At the r2SCAN level, YBCO-124 (Ba2YCu4O8) shows a calculated bandgap energy of 0.00 eV. At the r2SCAN+rVV10 level, monoclinic Ba2O8V2Zn [P2_1/c] shows a V/N of 14.9 Å3/atom. Experimentally, it has a volume of 15.12 Å³/atom (diffraction). According to rev-vdW-DF2, cubic GeLi2Zn [F-43m] has a unit-cell parameter a of 6.129 Å. In experiments on GeLi2Zn (F-43m), a = 6.14 Å. According to HSE06+D3, HfMo2 [Fd-3m] has a magnetic moment of 0.00 μ_B/atom. At the revTPSS level, orthorhombic calcium chloride [Pnnm] shows a calculated smallest direct band-gap energy Eg,dir of 5.72 eV. Experiment gives CaCl2 (Pnnm) a band gap of 10.5 eV (single crystal, XPS and quantum yield). According to revPBE+D3, anglesite (lead sulfate) [Pnma] (remark: D3 may have made this false) has a ΔHf of -1.46 eV/atom. When it is measured, the formation enthalpy is -920 kJ/mol, or -1.59 eV/atom (orthorhombic). At the AM05 level, cubic Ni2OTi4 [Fd-3m] shows a V/N of 12.5 Å3/atom. When Ni2OTi4 (Fd-3m) is measured, the volume is 12.98 Å³/atom (diffraction). At the LC-ωPBE level, chalcopyrite silver aluminum sulfide (on the r2SCAN structure) shows a calculated smallest direct band-gap energy Eg,dir of 8.20 eV. Experimentally, it has a band gap of 3.13 eV (single crystal, room-temperature gap). At the r2SCAN+D3 level, AlCTi2 MAX phase [P6_3/mmc] shows a V/N of 13.6 Å3/atom. At the HSE06+D3 level, Ru3Sn7 [Im-3m] shows a V/N of 19.5 Å3/atom. In the lab, it shows a volume of 20.46 Å³/atom (293 K, diffraction). At the r2SCAN-L level, cubic Cu2Mg [Fd-3m] shows a unit-cell parameter a of 6.990 Å. Experiment gives it a = 7.08 Å (C15). At the r2SCAN+D4 level, orthoferrite ytterbium ferrite [Pnma] shows a V/N of 10.9 Å3/atom. Experiment gives it a volume of 11.01 Å³/atom (diffraction). At the rVV10 level, CrNaO6Si2 pyroxene shows an elastic modulus C33 of 274 GPa, an elastic modulus C44 of 66.1 GPa and an elastic modulus C66 of 93.6 GPa. At the r2SCAN level, orthorhombic yttrium tritelluride [Cmcm] shows a unit-cell parameter a of 4.331 Å, a b lattice parameter of 26.308 Å and a cell parameter along the c axis of 4.334 Å. According to BLYP, cubic barium hexaboride [Pm-3m] has a ΔHf of -0.46 eV/atom. As measured, BaB6 (Pm-3m) has a formation enthalpy of -79.6 kcal/mol (298 K). At the HSE06 level, cubic Ba2O6TaYb [Fm-3m] (on the r2SCAN+rVV10 structure) (remark: on the structure from r²SCAN+rVV10, of the electrons alone, at long wavelengths) shows an index of refraction of 2.03 and a birefringence δ of 0.000. According to PBEsol, cubic TmZn [Pm-3m] has a unit-cell parameter a of 3.459 Å. Experiment gives it a = 3.51 Å. According to r2SCAN+rVV10, hexagonal CuDyGe [P6_3mc] has a speed of sound for longitudinal waves of 4.48 km/s, a shear sound velocity of 2.61 km/s and a T_Debye of 322 K. At the PBE0 level, tetragonal EuPd2Si2 [I4/mmm] (remark: the same as without the splitting, since it is a metal in PBE0) shows a highest Γ phonon frequency (with NAC) of 380 cm-1. According to B3LYP, C [Fd-3m] (remark: of the electrons alone, at long wavelengths) has an index of refraction of 2.35 and a birefringence δ of 0.000. In the lab, C (Fd-3m) shows a refractive index of 2.4173 (diamond, at 589 nm, 298 K). In the lab, C (graphite, P63/mmc) shows a size of the birefringence of 0.5 (single crystal). At the revPBE level, orthorhombic dicalcium cuprate [Immm] shows an elastic modulus C33 of 224 GPa, an elastic modulus C44 of 95.9 GPa and an elastic modulus C66 of 28.5 GPa. According to r2SCAN+D4, CuCrO2 [R-3m] has a V/N of 10.7 Å3/atom. Experimentally, it has a volume of 10.91 Å³/atom (diffraction). According to optB86b-vdW, Pb5Ge3O11 [P3] has a V/N of 17.2 Å3/atom. As measured, it has a volume of 16.95 Å³/atom (298 K, diffraction). According to r2SCAN0, cubic In3Yb [Pm-3m] has a ΔHf of -0.46 eV/atom.